Simulation summary

| Formula | Symmetry | Case | Method | Remark | Result | experimental value |
|---|---|---|---|---|---|---|
| intermetallic NbRhNi4 | No. 216 | - | DFT-LDA | - | ΔE_f -0.30 eV per atom | - |
| cobalt cadmium nitride Co3CdN | No. 221 | - | BEEF-vdW | without LO-TO splitting | highest Γ-point phonon frequency 498 cm⁻¹ | - |
| chromium silicide CrSi2 | No. 123 | - | PET-OMat-S (machine-learned potential) | not the ground state | C44 101.7 GPa; polycrystalline Poisson's ratio ν (Hill average) 0.332; aggregate compressional wave velocity V_P 6.967 km/s; aggregate shear-wave velocity V_S 3.496 km/s; Debye temperature from elastic constants 488.9 K | CrSi2 (P6222): Poisson's ratio 0.18, Debye temperature 793 K (single crystal, from elastic constants, from the single-crystal elastic constants of Nakamura) |
| cadmium beryllium sulfide Cd4BeS5 | No. 119 | - | DFT (PBEsol) | - | Debye temperature from elastic constants 256.6 K | - |
| intermetallic MnAu4 | No. 87 | at the lattice parameters of TiAu4 | r2SCAN meta-GGA | - | D(E) averaged from about 0.2 eV below to about 0.2 eV above E_F 0.287 states/eV per atom; spin polarisation near the Fermi level -6.08 %; highest spin moment of any atom 4.348 μB | unstrained MnAu4 (I4/m): ordered moment 4.15 μB (for Mn) |
| Mg5ZnO6 | P-3m1 | at 10 GPa | WC | - | calculated bandgap 3.89 eV | - |
| intermetallic V4NiGa | No. 65 | - | HSE06 hybrid DFT | - | calculated bandgap 0.00 eV | - |
| calcium scandium oxide CaSc2O4 | No. 63 | - | PET-OMAD-S (machine-learned potential) | - | minimum optical phonon frequency ω_min at the Γ point (imaginary modes negative) 88.21 cm⁻¹; mean phonon thermal conductivity κ_ph at a temperature of 300 K 9.408 W m⁻¹ K⁻¹; mean κ_lat of the monoisotopic crystal at T = 300 K 9.448 W m⁻¹ K⁻¹ | - |
| delta-TiCu | - | - | r2SCAN meta-GGA | - | highest phonon frequency at q = 0 for the cell used in the calculation 295.3 cm⁻¹ | - |
| lanthanum niobium selenide LaNbSe4 | No. 88 | - | GW (G0W0@PBEsol) | - | calculated lowest direct bandgap 1.657 eV | - |
| intermetallic VCr2 | No. 227 | - | r2SCAN meta-GGA | - | minimum optical phonon frequency ω_min at the Γ point (imaginary modes negative) 214.8 cm⁻¹ | - |
| titanium gold nitride Ti3AuN | No. 221 | +3% biaxial strain parallel to (001) | r2SCAN+SOC | - | D(E) averaged from about 0.2 eV below to about 0.2 eV above E_F 0.579 states/eV per atom; highest spin moment of any atom 0.393 μB; maximum absolute m_orb over all atomic sites 0.013 μB | - |
| NaAgAl2S4 | I-4 | +1% biaxial strain in the (001) plane | CHGNet 0.3.0 (machine-learned potential) | - | minimum optical phonon frequency ω_min at the Γ point (imaginary modes negative) 44.08 cm⁻¹ | - |
| WMnCoGa | I4/mmm | - | SG4 | - | D(E) averaged from about 0.4 eV below to about 0.4 eV above E_F 0.820 states/eV per atom | - |
| Pb2CdSnS4 | Pmm2 | - | BEEF-vdW | - | ΔE_f -0.57 eV per atom | - |
| LaAlS2 | Pmn21 | - | DFT (PBEsol) | - | aggregate shear-wave velocity V_S 3.157 km/s; Debye temperature from elastic constants 379.1 K | - |
| rock-salt ZrN | Fm-3m | -2.4% biaxial strain in the (111) plane | AM05 | - | calculated bandgap 0.00 eV | unstrained ZrN (NaCl type, Fm-3m): band gap 0 eV (a metal, no gap) |
| HfSeTe | No. 156 | 6 GPa | r2SCAN+D3(BJ) | - | unit cell dimension a 3.715 Å; c-axis lattice parameter 18.34 Å; ρ 8.751 g cm⁻³; mean nearest-neighbour (NN) spacing 2.717 Å; shortest center-to-vertex distance in the Hf coordination polyhedron 2.624 Å; longest Hf bond length in the first coordination shell 2.831 Å | - |
| intermetallic YCoAl2 | No. 63 | +1.5% [100] uniaxial strain | DFT (PBEsol) | without LO-TO splitting | highest Γ-point phonon frequency 349 cm⁻¹ | - |
| K4Pd2S3O3 | No. 8 | - | DFT (PBEsol) | doubtful | direction-averaged hole mass m_h (harmonic mean) 2.974 m0 | - |
| ZrSiC2 | P63mc | - | MS-PBEl | - | volume 13.5 Å³ per atom | - |
| NiAgIn4 | P4/mmm | - | DFT (PBEsol) | without LO-TO splitting | highest Γ-point phonon frequency 188 cm⁻¹ | - |
| intermetallic Rh5Au | No. 123 | - | r2SCAN+rVV10 | - | D(E) averaged from about 0.2 eV below to about 0.2 eV above E_F 1.346 states/eV per atom | - |
| hafnium cobalt germanide HfCoGe2 | No. 129 | +1.5% biaxial strain parallel to (110) | r2SCAN meta-GGA | - | minimum optical phonon frequency ω_min at the Γ point (imaginary modes negative) 91.57 cm⁻¹ | - |
| aluminum indium sulfide AlIn3S4 | No. 221 | - | DFT (PBEsol) | - | bulk modulus B_0 70 GPa | - |
| Ge4Sn | No. 12 | - | PET-OMAD-S (machine-learned potential) | - | ΔE_f 0.03 eV per atom | - |
| intermetallic SrMgZnAl | No. 216 | 1.5 GPa | HSE06 hybrid DFT | - | calculated bandgap 0.00 eV | - |
| GaAl4As2P3 | No. 119 | - | r2SCAN meta-GGA | - | ρ 3.265 g cm⁻³; mean nearest-neighbour (NN) spacing 2.398 Å; unit cell dimension a 3.929 Å; c-axis lattice parameter 27.69 Å; average P-site bond length (4 nearest neighbors) 2.382 Å | - |
| intermetallic Ta2W2Ti | No. 2 | - | DFT (PBEsol) | - | volume 16.5 Å³ per atom | - |
| yttrium indium sulfide YInS2 | No. 166 | - | SOGGA | - | C13 31.31 GPa; C33 97.05 GPa; C44 28.61 GPa; polycrystalline Poisson's ratio ν (Hill average) 0.255; aggregate compressional wave velocity V_P 4.326 km/s; aggregate shear-wave velocity V_S 2.479 km/s | - |
| CuAgMnSnSe4 | I-4 | on the lattice of CuAgHgSnSe4 | DFT (PBEsol) | - | D(E) averaged from about 0.2 eV below to about 0.2 eV above E_F 0.192 states/eV per atom; spin polarisation near the Fermi level 13.36 %; highest spin moment of any atom 4.170 μB | - |
| intermetallic W4Mo3 | No. 166 | - | HSE06 hybrid DFT | - | calculated bandgap 0.00 eV | - |